Computed values

Calculations on orthorhombic Ti$_{12}$Hg$_7$Sr$_5$O$_{36}$ (Imm2, orthorhombic) with HSE yield a calculated band gap of 3.41 eV.

With r²SCAN, we obtain for orthorhombic Ca$_3$LuB$_3$O$_9$ (Ama2, orthorhombic) a calculated band gap of 4.82 eV.

With GW (G₀W₀@r²SCAN), we obtain for triclinic Sn$_2$Hg$_5$F$_{12}$ (P$\bar{1}$, triclinic) (start: r²SCAN) a calculated band gap of 3.52 eV.

Calculations on rhombohedral YBr$_3$ (yttrium(III) bromide) (R$\bar{3}$, rhombohedral) with HSE06+D3 yield a calculated band gap of 4.86 eV.

Calculations on monoclinic Pb$_2$GeS$_4$ (C2/c, monoclinic) with r²SCAN+rVV10 yield a calculated band gap of 0.68 eV. In experiments on Pb2GeS4 (α, monoclinic, P21/c), the band gap is 2.29 eV.

With r²SCAN, we obtain for Cu3Au-type ZnPt$_3$ a calculated band gap of 0.00 eV.

With HSE, we obtain for BiTeI (P3m1) a calculated band gap of 1.70 eV. When BiTeI (P3m1) is measured, the band gap is 0.36 eV (trigonal polar layered, optical spectroscopy).

Calculations on monoclinic Li$_2$ZrF$_6$ (lithium hexafluorozirconate) (C2/c, monoclinic) with HSE yield a calculated band gap of 8.55 eV.